Calculated properties

Crystal  Symmetry  System  Functional  Remark  Result  lab value
Ba₂LaTaO₆  R3̄  -  r²SCAN  -  unit cell dimension a 6.156 angstrom; c 14.80 angstrom; crystal density 7.079 g/cm³; average nearest-neighbour interatomic distance 2.184 angstrom; shortest O–neighbor distance in the first coordination shell 2.002 angstrom; maximum distance from O to its first-shell neighbors 2.002 angstrom  -
rocksalt magnesium selenide  Fm3̄m  -  r²SCAN  -  unit cell dimension a 5.472 angstrom; crystal density 4.186 g/cm³; average nearest-neighbour interatomic distance 2.736 angstrom; average distance d_avg from Mg to the 6 nearest atoms 2.736 angstrom  a = 5.46 Å (rock salt, 300 K, X-ray diffraction), density = 4.21 g/cm³ (rock salt)
Cu₃TaS₂Te₂  Cmm2  uniaxial [010] strain of -3%  r²SCAN  -  unit cell dimension a 8.025 angstrom; unit-cell parameter b 8.049 angstrom; c 5.720 angstrom; crystal density 6.211 g/cm³; average nearest-neighbour interatomic distance 2.394 angstrom; shortest S–neighbor distance in the first coordination shell 2.306 angstrom  -
Sr2TaNbF14  Pm  -0.75% biaxial strain in the (001) plane  r²SCAN  -  unit cell dimension a 4.836 angstrom; unit-cell parameter b 7.162 angstrom; c 6.763 angstrom; crystal density 5.085 g/cm³; average nearest-neighbour interatomic distance 2.012 angstrom; shortest Ta–neighbor distance in the first coordination shell 1.913 angstrom  -
Ga₂Sc₂AlN₅  R3m  at p = 12 GPa  r²SCAN  -  unit cell dimension a 3.001 angstrom; c 36.56 angstrom; crystal density 5.703 g/cm³; average nearest-neighbour interatomic distance 2.103 angstrom; shortest Ga–neighbor distance in the first coordination shell 2.083 angstrom; maximum distance from Ga to its first-shell neighbors 2.115 angstrom  -
HgZn5Se2Te4  P3m1  -  r²SCAN  -  unit cell dimension a 4.270 angstrom; c 21.07 angstrom; crystal density 5.968 g/cm³; average nearest-neighbour interatomic distance 2.570 angstrom  -
Ga2Al3P3As2  R3m  -1% biaxial strain in the (0001) plane  r²SCAN  -  unit cell dimension a 3.886 angstrom; c 48.29 angstrom; crystal density 3.653 g/cm³; average nearest-neighbour interatomic distance 2.381 angstrom; shortest P–neighbor distance in the first coordination shell 2.362 angstrom; maximum distance from P to its first-shell neighbors 2.376 angstrom  -
diindium pentatelluride(I)  Cc  -  r²SCAN+D3(BJ)  -  unit cell dimension a 4.345 angstrom; unit-cell parameter b 16.64 angstrom; c 13.65 angstrom; crystal density 5.839 g/cm³; average nearest-neighbour interatomic distance 2.793 angstrom; lattice parameter β (conventional cell) 91.31 degrees  a = 4.39, b = 16.39, c = 13.52 Å (on the paper's own axes)
V₄NiZn  P4/mmm  -  r²SCAN  -  unit cell dimension a 2.510 angstrom; c 12.15 angstrom; crystal density 7.109 g/cm³; average nearest-neighbour interatomic distance 2.510 angstrom  -
AcHgO₆I  P312  -3% isotropic strain within the (0001) plane  r²SCAN  -  unit cell dimension a 5.475 angstrom; c 5.322 angstrom; crystal density 7.819 g/cm³; average nearest-neighbour interatomic distance 1.997 angstrom; shortest Hg–neighbor distance in the first coordination shell 2.307 angstrom; maximum distance from Hg to its first-shell neighbors 2.307 angstrom  -
Zn₂GaPN₄  I4̄  +2% isotropic strain within the (001) plane  HSE06  -  unit cell dimension a 4.568 angstrom; c 8.280 angstrom; crystal density 5.525 g/cm³; average nearest-neighbour interatomic distance 1.795 angstrom; shortest Ga–neighbor distance in the first coordination shell 1.937 angstrom; maximum distance from Ga to its first-shell neighbors 1.937 angstrom  -
InAl₂P₃  P3m1  at p = 1 GPa  r²SCAN  -  unit cell dimension a 3.951 angstrom; c 9.704 angstrom; crystal density 3.312 g/cm³; average nearest-neighbour interatomic distance 2.382 angstrom; shortest P–neighbor distance in the first coordination shell 2.342 angstrom; maximum distance from P to its first-shell neighbors 2.542 angstrom  -
BaSrPtO3  C2/m  -  HSE06  -  unit cell dimension a 13.53 angstrom; unit-cell parameter b 4.004 angstrom; c 7.529 angstrom; crystal density 7.932 g/cm³; average nearest-neighbour interatomic distance 2.204 angstrom; lattice parameter β (conventional cell) 106.1 degrees  -
Zr₂SSeTe₂  P3m1  uniaxial [112̄0] strain of +1.6%  r²SCAN+D3(BJ)  -  unit cell dimension a 3.759 angstrom; c 13.32 angstrom; crystal density 5.527 g/cm³; average nearest-neighbour interatomic distance 2.772 angstrom; shortest S–neighbor distance in the first coordination shell 2.616 angstrom; maximum distance from S to its first-shell neighbors 2.622 angstrom  -
Sc4AsS3  I4/mmm  -  r²SCAN  -  unit cell dimension a 5.284 angstrom; c 10.55 angstrom; crystal density 3.954 g/cm³; average nearest-neighbour interatomic distance 2.635 angstrom; average distance d_avg from Sc to the 6 nearest atoms 2.641 angstrom  -
MgIr₃  Imm2  at p = 12 GPa  r²SCAN  -  unit cell dimension a 2.712 angstrom; unit-cell parameter b 8.685 angstrom; c 4.693 angstrom; crystal density 18.06 g/cm³; average nearest-neighbour interatomic distance 2.629 angstrom; shortest Ir–neighbor distance in the first coordination shell 2.620 angstrom  -
SrPdP  P6₃/mmc  -  r²SCAN  -  unit cell dimension a 4.131 angstrom; c 8.951 angstrom; crystal density 5.650 g/cm³; average nearest-neighbour interatomic distance 2.680 angstrom  -
SrCu₂O₂  I4₁/amd  uniaxial [001] strain of -1%  r²SCAN  -  unit cell dimension a 5.486 angstrom; c 9.745 angstrom; crystal density 5.588 g/cm³; average nearest-neighbour interatomic distance 1.956 angstrom; shortest Cu–neighbor distance in the first coordination shell 1.836 angstrom; maximum distance from Cu to its first-shell neighbors 1.836 angstrom  unstrained SrCu2O2 (I41/amd): a = 5.48, c = 9.82 Å, density = 5.54 g/cm³ (single crystal, X-ray density, X-ray diffraction)
rutile MoO2  P42/mnm  -  r²SCAN  -  unit cell dimension a 4.635 angstrom; c 3.188 angstrom; crystal density 6.204 g/cm³; average nearest-neighbour interatomic distance 1.998 angstrom  a = 4.847, c = 2.814 Å (diffraction); MoO2 (P21/c): density = 6.4 g/cm³ (283 K)
AlBN₂  P4̄m2  +0.75% isotropic strain within the (110) plane  r²SCAN  -  unit cell dimension a 2.803 angstrom; c 4.143 angstrom; crystal density 3.359 g/cm³; average nearest-neighbour interatomic distance 1.700 angstrom; shortest Al–neighbor distance in the first coordination shell 1.841 angstrom; maximum distance from Al to its first-shell neighbors 1.841 angstrom  -
B₇P₂Bi₃Sb₂  R3m  -  r²SCAN  -  unit cell dimension a 3.652 angstrom; c 62.75 angstrom; crystal density 6.930 g/cm³; average nearest-neighbour interatomic distance 2.159 angstrom; shortest Bi–neighbor distance in the first coordination shell 2.281 angstrom; maximum distance from Bi to its first-shell neighbors 2.393 angstrom  -
Ti2GaC  R3m  -  r²SCAN  -  unit cell dimension a 3.059 angstrom; c 20.19 angstrom; crystal density 5.404 g/cm³; average nearest-neighbour interatomic distance 2.284 angstrom  -
α-CO  P213  at 0.5 GPa  HSE06+D3  doubtful: two programs disagree under rVV10  unit cell dimension a 5.422 angstrom; relative volume change -9.489 %  CO (P213) at ambient pressure: a = 5.64 Å (X-ray diffraction)
silver aluminum diselenide  P4̄m2  -1.5% isotropic strain within the (001) plane  r²SCAN  -  unit cell dimension a 3.879 angstrom; c 6.441 angstrom; crystal density 5.016 g/cm³; average nearest-neighbour interatomic distance 2.463 angstrom; shortest Al–neighbor distance in the first coordination shell 2.401 angstrom; maximum distance from Al to its first-shell neighbors 2.401 angstrom  unstrained AgAlSe2 (chalcopyrite, I-42d): density = 5.07 g/cm³ (X-ray)